DFT results

vdW-DF-cx predicts that ytterbium(II) chloride in Pbca has a formation energy per atom of -2.43 eV/atom. As measured, it has a formation enthalpy of -800 kJ/mol (298 K). PBE+D3 gives tetragonal sodium thioantimonate a formation energy per atom of -0.84 eV/atom. vdW-DF3-opt2 gives KS$_{8}$Sb$_{5}$ in Pc a formation energy per atom of -0.45 eV/atom. PBE+D3 gives matlockite-type strontium fluorochloride in P4/nmm a formation energy per atom of -3.40 eV/atom. HSE06+D3 gives CrSb2 in Pnnm (remark: D3 may have made this false) a formation energy per atom of -0.26 eV/atom. MS2 predicts that marcasite-type ruthenium diarsenide has a formation energy per atom of -0.49 eV/atom. PET-OMATPES (a learned potential that was trained on r2SCAN), at its own relaxed structure and not DFT's predicts that tetragonal triuranium silicide has a formation energy per atom of -0.26 eV/atom. Experiment gives U3Si (I4/mcm) a formation enthalpy of -0.239 eV/atom (298 K). r²SCAN gives sphalerite-type copper(I) fluoride a formation energy per atom of -0.94 eV/atom. vdW-DF3-opt2 gives Ba$_{4}$O$_{10}$Ru$_{3}$ in Cmce a formation energy per atom of -2.15 eV/atom. PBEsol predicts that BaMn$_{2}$P$_{2}$ in I4/mmm has a formation energy per atom of -0.81 eV/atom. BEEF-vdW, with its ensemble's spread predicts that indium(I) bromide in Cmcm has a formation energy per atom of -0.78 eV/atom. In the lab, it shows a formation enthalpy of -175.3 kJ/mol (298.15 K). r2SCAN+rVV10 gives HfRh3 in Pm-3m a formation energy per atom of -0.78 eV/atom. RPA gives LuNi in Pnma (r2SCAN-optimized structure) a formation energy per atom of -0.44 eV/atom. Experimentally, LuNi (Pnma) has a formation enthalpy of -0.4902 eV/atom (powder, high-temperature direct synthesis calorimetry). RPBE predicts that Ni$_{5}$Pr in P6/mmm has a formation energy per atom of -0.25 eV/atom. Experiment gives it a formation enthalpy of -161 kJ/mol (298 K, aluminium solution calorimetry). optB88-vdW gives CuInTe2 in I-42d a formation energy per atom of -0.25 eV/atom. In the lab, it shows a formation enthalpy of -107.1 kJ/mol. PBE predicts that AlB2-type YB2 in P6/mmm has a formation energy per atom of -0.58 eV/atom. BLYP predicts that cubic cadmium telluride has a formation energy per atom of -0.55 eV/atom. In experiments on it, the formation enthalpy is -92.5 kJ/mol (single crystal, 298 K). r2SCAN-L predicts that orthorhombic SiSe2 in Ibam has a formation energy per atom of -0.46 eV/atom. In experiments on it, the formation enthalpy is -180 kJ/mol (298 K, thermochemical tables). RPBE predicts that Ba$_{5}$In$_{4}$S$_{7}$Te$_{4}$ in Imm2 has a formation energy per atom of -1.29 eV/atom. optB88-vdW gives rock-salt ThC in Fm-3m a formation energy per atom of -0.41 eV/atom. In experiments on it, the formation enthalpy is -29.6 kcal/mol (single crystal, 298 K). rVV10 gives cementite (Fe3C) in Pnma a formation energy per atom of 0.12 eV/atom. Measurements on it find a formation enthalpy of 24.18 kJ/mol, or 0.06266 eV/atom (α, 298 K). vdW-DF2 gives Cs2HgSn3Se8 in P212121 a formation energy per atom of -0.58 eV/atom. rev-vdW-DF2 predicts that monoclinic WO2 in P21/c has a formation energy per atom of -2.08 eV/atom. When WO2 (P21/c) is measured, the formation enthalpy is -589.6 kJ/mol (298 K, Kubaschewski thermochemical tables). PET-MAD (a learned potential that was trained on r2SCAN), at its own relaxed structure and not DFT's predicts that scheelite strontium tungstate in I4$_{1}$/a has a formation energy per atom of -2.90 eV/atom. When SrWO4 (I41/a) is measured, the formation enthalpy is -1639 kJ/mol (298 K, Barin's thermochemical tables).